DFT results

When tetragonal CeSF (P4/nmm) (+1.5% biaxial (001) strain at constant perpendicular cell length) is calculated with r2SCAN, the net magnetic moment μ is 0.33 Bohr magnetons per atom.

We ran TM on hexagonal HfZr₅C₆ (P6/mmm) and found that its enthalpy of formation is -0.23 eV atom⁻¹.

When orthorhombic Nb₃W (Immm) is calculated with vdW-DF, the D(E) averaged from about 0.2 eV below to about 0.2 eV above EF is 1.048 states/eV per atom and the mean magnitude of the group velocity on the Fermi surface is 4.844 10⁵ m/s.

When monoclinic Hf₃Nb₂N₅ (C2/m) is calculated with PET-OMAD-S (machine-learned potential) (remark: without LO-TO splitting), the top zone-centre optical mode is 583 1/cm.

We ran HSE06 on trigonal Be₃Cd₃SeTe₅ (P3m1) and found that its calculated band gap is 1.56 eV.

When monoclinic BaSF (C2/m) is calculated with TASK, the conduction-band effective mass is 2.02 mₑ.

We ran PET-MAD-S 1.6 (machine-learned potential) on hexagonal AsS₂ (P6₃/mmc) (remark: doubtful: it includes the strain energy of another functional's geometry) and found that its enthalpy of formation is 0.34 eV atom⁻¹.

We ran r2SCAN on HfZr3Mo2Si4 (Amm2) (-2% biaxial strain in the (001) plane) and found that its unit-cell edge length a is 3.710 Å, its lattice parameter b is 9.289 Å, its c lattice constant is 9.594 Å, its ρ_calc is 7.597 g cm⁻³, its average nearest-neighbor distance is 2.531 Å and its shortest Si–neighbor distance in the first coordination shell is 2.354 Å.

We ran r2SCAN on K2MnS2 (Ibam) (-0.75% uniaxial strain along [100]) and found that its cell volume per atom is 27.2 Å³ per atom. When unstrained K2MnS2 (Ibam) is measured, the volume is 27.06 Å³/atom (diffraction).

When orthorhombic Ca₃YNP₂ (Immm) (under uniaxial strain of -1.5% in the [001] direction) is calculated with GW (G0W0 from HSE06), the calculated band gap is 1.70 eV.

When tetragonal RbNa₂ReO₄ (I4̄) is calculated with HSE06 (remark: doubtful), the conduction-band effective mass is 2.83 mₑ.

We ran PBEsol on orthorhombic MgIr₂Sn₂ (Pmmn) and found that its wavenumber of the lowest-lying optical phonon at the Brillouin zone centre (negative if imaginary) is 63.66 1/cm.